At the hybrid DFT (HSE06) level, ZnCd3O8 in R-3, #148 shows a formation energy of -0.6 eV/atom.
At the hybrid DFT (HSE06) level, the neutral V_Zn defect (next to 2 S and 2 Te) in Cd3Zn2S4Te in Imm2, #44 (periodic cell with 30 atoms) shows a calculated widest gap near the Fermi level of 1.222 eV and a calculated gap between filled and empty levels of 1.222 eV.
At the DFT (r2SCAN) level, Ba2Ru2AsP in Imma, #74 shows a density of states within about 0.4 eV of the Fermi level of 0.585 states/eV per atom, a shear modulus (Hill average) of 19.20 GPa, a Young's modulus (Hill average) of 48.78 GPa, an energy of mixing from BaRuP and BaRuAs in the P4/nmm structure of 1.464 meV/atom, a Poisson's ratio (Hill average) of 0.270 and a longitudinal speed of sound in a polycrystal of 3.274 km/s.
At the hybrid DFT (HSE06) level, CaYIr4 in F-43m shows a density of states within about 0.4 eV of the Fermi level of 0.595 states/eV per atom.
As measured, NaAsS2 (P21/c) has a band gap of 2.23 eV. At the hybrid DFT (HSE06) level, NaAsS2 in C2/c, #15 shows a calculated smallest direct gap of 2.323 eV.
At the r2SCANh level, the neutral V_As defect (next to 1 B) in Ga2B4As3Sb3 in P3m1, #156 (periodic cell with 36 atoms) (remark: doubtful) shows a calculated widest gap near the Fermi level of 0.289 eV, a calculated gap between filled and empty levels of 0.289 eV and a net spin moment of the cell of 1 μB.
At the DFT-LDA level, Ag3Sn in P63/mmc, #194 shows a density of states within about 0.4 eV of the Fermi level of 0.261 states/eV per atom.
According to PBEsol+SOC, the Cr_Nb defect in HfNb2AlC2 in P63/mmc, #194 (Cr doping level: 25%) has a density of states within about 0.4 eV of the Fermi level of 0.424 states/eV per atom, a net spin moment of the cell of 1.787 μB, a largest spin moment on one atom of 1.794 μB and a largest orbital moment on one atom, in size of 0.010 μB.